CdPb4S3Se2 (R3m, no. 160) / hybrid DFT (HSE06) / average volume per atom: 26.3 Å^3/atom
SnAuYS3 (Cmcm, no. 63), +0.75% biaxial strain in the (001) plane / DFT (r2SCAN) / average volume per atom: 24.7 Å^3/atom
Sn4CuAuNi2 (P-3m1, no. 164) / PET-OMat-S (machine-learned potential) / average volume per atom: 19.2 Å^3/atom
Pt3MoTe8 (C2/m, no. 12) / r2SCAN+rVV10 / average volume per atom: 25.6 Å^3/atom
SnZr2S3Se3 (P3m1, no. 156) / r2SCAN+rVV10 / average volume per atom: 24.2 Å^3/atom
C3Br6 (P-1, no. 2) / rVV10 / average volume per atom: 24.9 Å^3/atom
Bi2Ca4O (I4/mmm, no. 139), +0.5% uniaxial strain along [100] / hybrid DFT (HSE06) / average volume per atom: 26.7 Å^3/atom
Au2I4BrCl (Pm, no. 6) / BEEF-vdW / average volume per atom: 40.8 Å^3/atom
B1 ZnSe, at 8 GPa / DFT (r2SCAN) / average volume per atom: 17.3 Å^3/atom [experiment: ZnSe (F-43m) at ambient pressure: volume 22.76 Å³/atom (diffraction)]
AlWGe (I4mm, no. 107) / MS-B86bl / average volume per atom: 15.0 Å^3/atom
Ga4Au3NiCa2 (P-4m2, no. 115), +3.6% biaxial strain in the (100) plane / MACE-MPA-0 (machine-learned potential) / average volume per atom: 20.4 Å^3/atom
PtBaK2O4 (I-4m2, no. 119) / DFT (r2SCAN) / average volume per atom: 17.4 Å^3/atom
Zr4PSe5 (C2/m), +2.4% biaxial strain in the (001) plane / DFT-PBEsol / average volume per atom: 22.9 Å^3/atom
HfTi3C4 (Cmmm, no. 65) / DFT-PBEsol / average volume per atom: 10.5 Å^3/atom
AgGaTe2 (I-42d), +0.5% biaxial strain in the (001) plane / DFT (r2SCAN) / average volume per atom: 30.7 Å^3/atom [experiment: unstrained AgGaTe2 (I-42d): volume 29.51 Å³/atom (diffraction)]
GaIrCa2O6 (C2/m, no. 12), -0.75% biaxial strain in the (010) plane / DFT-PBEsol / average volume per atom: 11.2 Å^3/atom
SiSn (I-4, no. 82), -0.8% biaxial strain in the (001) plane / hybrid DFT (HSE06) / average volume per atom: 26.5 Å^3/atom
C18H12Br4 (P-1, no. 2), +1.2% biaxial strain in the (001) plane / r2SCAN+D3(BJ) / average volume per atom: 12.9 Å^3/atom
TiSe2 (R-3m, no. 166), +1.6% biaxial strain in the (0001) plane / rev-vdW-DF2 / average volume per atom: 22.9 Å^3/atom [experiment: unstrained TiSe2 (P-3m1): volume 21.80 Å³/atom (diffraction)]
Ga4InHg2 (C2/m, no. 12) / DFT-PBEsol / average volume per atom: 20.9 Å^3/atom
NbTa2Hf9O3 (P-3m1, no. 164), -0.75% uniaxial strain along [0001] / PET-OMat-S (machine-learned potential) / average volume per atom: 17.5 Å^3/atom
C2H5O3Re (P21/c), at 6 GPa / rVV10 / average volume per atom: 8.6 Å^3/atom [experiment: C2H5O3Re (P21/c) at ambient pressure: volume 11.16 Å³/atom (150 K, diffraction)]
SnAl4Sb2Se (I-42m, no. 121) / MACE-MPA-0 (machine-learned potential) / average volume per atom: 28.7 Å^3/atom
Hg5Cu4Mn (P4/mmm, no. 123), +2.4% biaxial strain in the (001) plane / MACE-MPA-0 (machine-learned potential) / average volume per atom: 17.2 Å^3/atom
CF2OS (P21/c) / rVV10 / average volume per atom: 15.2 Å^3/atom
SC16 GaAs (Pa-3), -1% uniaxial strain along [110] / bond-order (force field) / average volume per atom: 20.6 Å^3/atom [experiment: unstrained GaAs (F-43m): volume 22.59 Å³/atom (diffraction)]
Zn2Cu2Sr3Sb4 (P-3m1, no. 164) / DFT-PBEsol / average volume per atom: 25.8 Å^3/atom
Ti3Y5N8 (R-3m, no. 166) / DFT-PBEsol / average volume per atom: 12.2 Å^3/atom
FeLuSi (P4/nmm, no. 129) / PET-OMat-S (machine-learned potential) / average volume per atom: 16.8 Å^3/atom
Cu3AsS2Se2 (Fmm2, no. 42), +1.6% biaxial strain in the (100) plane / CHGNet 0.3.0 (machine-learned potential) / average volume per atom: 20.2 Å^3/atom
Cu2Mo2Nb3 (R3m, no. 160), at 3 GPa / DFT (r2SCAN) / average volume per atom: 15.7 Å^3/atom
Mo2ZrSi3C6 (P3m1, no. 156) / DFT (r2SCAN) / average volume per atom: 12.1 Å^3/atom